Calculated properties

We ran HSE on HfTi2TaO8 (Pm) and found that its highest spin magnetic moment among all atomic sites is 0.457 μB.

Experimentally, MnFe2Al (Fm-3m) has a saturation moment per atom of 0.395 μB (magnetization). When Heusler MnFe2Al (Fm-3m) is calculated with GGA-PBEsol (remark: not the ground state), the total magnetic moment per atom is 0.51 μ_B/atom.

We ran B3LYP on K2MgCrF6 (No. 139) (pressure: 5 GPa) and found that its computed energy gap is 4.17 eV.

We ran GGA-PBE on Ta3Co3Ge2Si (No. 11) and found that its computed lowest unoccupied minus highest occupied band energy on the Brillouin-zone sampling grid (can exceed the band gap, 0 if smaller than 0.1 eV) is 0.00 eV.

We ran DFT-LDA on AgCuNiSn (No. 160) (pressure: 20 GPa) and found that its density of electronic states g(E) within roughly 0.2 eV on either side of the Fermi level is 0.371 states/eV per atom.

When MgPb2TeO6 (No. 225) is calculated with HSE06@PBE, the computed smallest valence-to-conduction band gap at the same k-point is 3.941 eV.

When a 2D sheet of GeSb2Te4 is calculated with DFT-LDA, the ionization potential (IP) is 5.00 eV.

When Ga3Al3NP5 (No. 25) is calculated with DFT-LDA, the formation energy from the elements is -0.47 eV per atom.

We ran PBEsol+U on Pb2HfTiO6 (P4mm) (-1.5% biaxial strain in the (100) plane) and found that its orientationally averaged effective hole mass (harmonic average) is 0.509 m_e, its E_strain is 4.440 meV per atom and its average in-plane normal stress (+ tensile, − compressive) is -3.664 GPa.

We ran GGA-PBEsol on In6PAs5 (No. 8) (-1.5% (100) biaxial strain) and found that its computed energy gap is 0.00 eV.

We ran PET-OMAD-S+D3(BJ) (machine-learned potential) on HfGeTe4 (Cmc21) (+1.5% biaxial strain in the (010) plane, other dimensions held) and found that its E_strain is 4.112 meV per atom and its average in-plane normal stress (+ tensile, − compressive) is 1.607 GPa.

When Pb3GeSe4 (P4/mmm) is calculated with SevenNet-0 (machine-learned potential), the minimum optical phonon frequency ω_min at the Γ point (imaginary modes negative) is -124.0 1/cm.

Experiment gives AlRu (Pm-3m) a volume of 13.39 Å³/atom (diffraction). We ran GGA-PBEsol on B2 AlRu (Pm-3m) and found that its average volume per atom is 13.2 Å^3/atom.

We ran HSE06@PBE on ordered W0.5Mo0.5O3 (No. 4) (under +2.25% shear between [100] and [010]) and found that its computed smallest valence-to-conduction band gap at the same k-point is 2.944 eV.

When CaPb2AsBi (P3m1) is calculated with PW91, the density of electronic states g(E) within roughly 0.2 eV on either side of the Fermi level is 0.338 states/eV per atom.

As measured, CuSe (P63/mmc) has a volume of 19.31 Å³/atom (diffraction). We ran AM05+U on CuSe (No. 131) and found that its average volume per atom is 20.7 Å^3/atom.

In experiments on NaNiO2 (C2/m), the ordered moment is 1 μB (monoclinic Jahn-Teller distorted layered structure, powder, for Ni, neutron diffraction). We ran PBE+U on O'3-NaNiO2 and found that its highest spin magnetic moment among all atomic sites is 1.247 μB.

When Li4YVO6 (No. 5) is calculated with DFT-LDA (remark: doubtful: it includes the strain energy of another functional's geometry), the formation energy from the elements is -2.75 eV per atom.

We ran GGA-PBE on a 2D sheet of BiCl3 (uniaxially strained in-plane by -0.8%, normal to a shortest lattice vector) and found that its ionization potential (IP) is 7.78 eV.

We ran SevenNet-l3i5 (machine-learned potential) on HfMo2N3 (P63/mmc) and found that its incompressibility is 184 GPa.

We ran GGA-PBEsol on ordered Mg0.25Cd0.5Zn0.25O (No. 6) and found that its CBM effective mass is 0.14 m_e.

We ran rVV10 on ordered Sn0.5Ge0.5S (No. 31) and found that its orientationally averaged effective hole mass (harmonic average) is 0.378 m_e, its G_Hill is 18.47 GPa, its E_Hill is 46.30 GPa and its ν_H is 0.254.

When AlTaC2 (No. 186) is calculated with PET-OMat-S (machine-learned potential) (remark: without LO-TO splitting), the maximum zone-center phonon frequency (no LO-TO splitting) is 803 1/cm.

We ran GGA-PBEsol on As3SbSeTe5 (Cm) and found that its computed smallest valence-to-conduction band gap at the same k-point is 0.258 eV.